Calculated properties

Formula, Symmetry, Case, Method, Remark, Result, experiment
Al4P3As, "Cm, no. 8", +1.2% (001) biaxial strain, PBE+D3, -, calculated smallest direct gap 1.709 eV, -
ZrS2O6, Pa-3, -, DFT-LDA, -, calculated band gap 3.4 eV, -
Ge3SSeTe, P3m1, -, MS2, -, volume 23 Å³/atom, -
Mg3CdF8, "Cmmm, no. 65", under uniaxial strain of +4.5% in the [100] direction, GGA-PBEsol, -, calculated band gap 4.8 eV, -
SnO, -, "two-dimensional (2D) nanosheet, uniaxially strained in-plane by +1.6%, normal to a shortest lattice vector", GGA-PBEsol, -, mean distance to the nearest neighbour 2.216 Å; height between the outermost atoms 2.354 Å; shortest distance from O to its first shell of neighbours 2.216 Å; longest distance from O to its first shell of neighbours 2.233 Å; transverse strain in the plane -1.840 %, -
BiNbSe4, "P-6m2, no. 187", -1.2% (0001) biaxial strain, PBE+D3(BJ), -, "density of states within about 0.2 eV of the Fermi level 0.835 states/eV per atom; energy relative to the unstrained cell 2.135 meV/atom; mean in-plane stress, positive in tension -1.308 GPa", -
Bi3V3N8, "Pm, no. 6", under uniaxial strain of +2.4% in the [100] direction, GGA-PBE, -, "hole mass (harmonic mean over directions) 0.744 m_e; energy relative to the unstrained cell 1.245 meV/atom; uniaxial stress, positive in tension 1.094 GPa", -
tetragonal LaOF, -, under uniaxial strain of -2.4% in the [110] direction, GGA-PBEsol, -, static dielectric constant 14, -
GeBiSbTe4, "R3m, no. 160", -0.8% (0001) biaxial strain, rVV10, -, "energy relative to the unstrained cell 0.848 meV/atom; mean in-plane stress, positive in tension -0.539 GPa", -
CuAlO2, R3m, at 1.5 GPa, GGA-PBE, doubtful, lattice constant c 16.19 Å, -
BaSrHfNbO6, "Pmmm, no. 47", -, SevenNet-0 (machine-learned potential), -, shear modulus (Hill average) 71.17 GPa; Young's modulus (Hill average) 185.4 GPa; Poisson's ratio (Hill average) 0.303; longitudinal speed of sound in a polycrystal 6.041 km/s; transverse speed of sound in a polycrystal 3.213 km/s; elastic Debye temperature 440.7 K, -
SiS2, "P21/c, no. 14", -, PBE+D3(BJ), without LO-TO splitting, highest zone-center phonon frequency 591 cm-1, "SiS2 (bulk chain structure of edge-sharing tetrahedra, Ibam): highest zone-centre phonon 630 cm⁻¹ (Raman)"
Co6AgNi, "P-6m2, no. 187", -, MACE-MPA-0 (machine-learned potential), -, formation energy 0.2 eV/atom, -
Ni3Sn2Sb2, "C2/m, no. 12", under uniaxial strain of -3% in the [001] direction, r²SCAN, -, calculated band gap 0.0 eV, -
TaNbN2, "Pmm2, no. 25", -, PET-OMat-S (machine-learned potential), without LO-TO splitting, highest zone-center phonon frequency 569 cm-1, -
full-Heusler MnRu2Si, -, -, GGA-PBEsol, not the ground state, net magnetic moment 0.8 μB/atom, -
ZnCr2O4, "Fd-3m, no. 227", +2.4% (001) biaxial strain, r²SCANh, not the ground state; doubtful: it includes the strain energy of another functional's geometry, energy relative to the unstrained cell 8.483 meV/atom, -
SiGe, "P3m1, no. 156", -, GGA-PBEsol, -, shear modulus (Hill average) 55.84 GPa; Young's modulus (Hill average) 136.4 GPa; elastic constant C11 164.0 GPa; elastic constant C12 48.63 GPa; elastic constant C13 32.29 GPa, -
CuInO2, "P4mm, no. 99", at 8 GPa, PBE+D4, -, volume 11 Å³/atom, CuInO2 (R-3m) at ambient pressure: volume 13.60 Å³/atom (diffraction)
K2VNbO6, Fm-3m, -, rSCAN, -, formation energy -2.5 eV/atom, -
Ga3AlO6, "Cm, no. 8", -, MACE-MPA-0+D3(BJ) (machine-learned potential), -, volume 10 Å³/atom, -
Ga2AsBi, R3m, -, GGA-PBEsol, -, volume 27 Å³/atom, -
CuInSe2, P-4m2, at 1.5 GPa, vdW-DF2, without LO-TO splitting, highest zone-center phonon frequency 187 cm-1, CuInSe2 (I-42d) at ambient pressure: highest zone-centre phonon 212 cm⁻¹ (unpolarised far-infrared reflectivity)
Mo, Im-3m, -, revPBE, -, volume 16 Å³/atom, volume 15.58 Å³/atom (diffraction)
FePd6Ag, "P4/mmm, no. 123", -, GGA-PBE, -, net magnetic moment 0.6 μB/atom, -
TiNbRu2, "P4/mmm, no. 123", -, AM05, -, density of states within about 0.2 eV of the Fermi level 0.738 states/eV per atom; mean Fermi velocity 3.585 10⁵ m/s, -
BN, "P63/mmc, no. 194", relaxed from the NiAs structure type, GW (G0W0 from LDA), -, calculated smallest direct gap 5.888 eV, "BN (hexagonal (layered), P63/mmc): smallest direct gap 6.42 eV (film, 300 K, photocurrent excitation spectroscopy)"
TaNbP2, "Imm2, no. 44", -1.2% (010) biaxial strain, GGA-PBE, -, longest distance from Ta to its first shell of neighbours 2.537 Å; strain normal to the (010) plane 1.062 %, -
PtO2, P63mc, -3% uniaxial strain along [1-100], PBE+D3(BJ), -, volume 12 Å³/atom, -
Li6O2ClBr, "P4/mmm, no. 123", under uniaxial strain of +1.2% in the [001] direction, PBEsol+D3(BJ), -, volume 11 Å³/atom, -
Al2Ga2SbAs3, "Pm, no. 6", -, PET-OMAD-S (machine-learned potential), -, shear modulus (Hill average) 34.55 GPa; Young's modulus (Hill average) 87.18 GPa, -
Ge2Si, Imm2, at 2 GPa, Tersoff (force field), -, volume 21 Å³/atom, -